Simulation summary

r2SCAN+rVV10 run on orthorhombic yttrium nickelate finished: maximum local magnetic moment = 1.30 Bohr magnetons, μ_0M_s = 0.22 T, energy by which FM order is favored over the best competing order = 12 meV per magnetic atom [measured: YNiO3 (phase not stated): ordered moment 0.7 μB (for Ni, Ni4+ site, contracted octahedra, neutron diffraction)]
r²SCAN run on orthorhombic LaTiO3 (space group Pnma) finished: computed VBM–CBM gap = 0.00 eV [measured: band gap 0.2 eV (300 K, optical conductivity)]
r²SCAN run on NaZr2TiF11 (space group C2/m, #12) finished: ΔEf = -3.75 eV per atom
r²SCAN run on Cs2NaFe3O6 (space group P2_1, #4) finished: volume per atom = 16.9 Å^3/atom
r²SCAN run on LiTl2AlF6 (space group P4/mmm, #123) finished: D_calc = 6.60 g/cc, cohesive energy = 4.40 eV per atom
r2SCAN+U run on MgV4O5 (space group P3m1) finished: computed VBM–CBM gap = 2.27 eV
r²SCAN run on Mo3Pt (space group P6_3/mmc, #194) finished: magnetization M = 0.00 μB/atom
PBEsol run on TiRu2Zn (space group Fm-3m) finished: magnetization M = 0.00 μB/atom
r²SCAN run on EuZrS3 (space group Pnma, #62) finished: computed VBM–CBM gap = 0.06 eV [measured: optical gap 1.09 eV (at an unstated temperature, by ultraviolet-visible-near-infrared spectroscopy)]
PBEsol run on EuGeSbO6 (space group P312, #149) finished: f-electron excitation energy to the unoccupied bands in the Hubbard-I approximation = 8.5 eV
PBE run on BaIrGe3 (space group I4mm, #107) finished: D_calc = 8.36 g/cc, energy above the lowest-energy combination of other phases = -46 meV per atom, cohesive energy = 4.62 eV per atom, density of states at the Fermi level = 0.36 per eV per atom
PBE run on GdAlSi (space group I4_1md, #109) finished: magnetization M = 0.00 μB/atom
r²SCAN run on Gd2Ir3PtSi4 (space group P-4m2, #115) finished: G = 102 GPa, Young's modulus (Y) = 256 GPa
r2SCAN+rVV10 run on NiBi2 (space group Pmma) finished: D_calc = 11.11 g/cc, energy above the lowest-energy combination of other phases = 60 meV per atom, cohesive energy = 3.28 eV per atom, density of states at the Fermi level = 0.58 per eV per atom
r2SCANh run on NaLiGeF6 (space group P321, #150) finished: computed VBM–CBM gap = 8.63 eV
r²SCAN run on lithium tetrafluoroberyllate (Li2BeF4) (space group P6_3, #173) finished: D_calc = 1.69 g/cc, energy above the lowest-energy combination of other phases = 69 meV per atom, cohesive energy = 4.76 eV per atom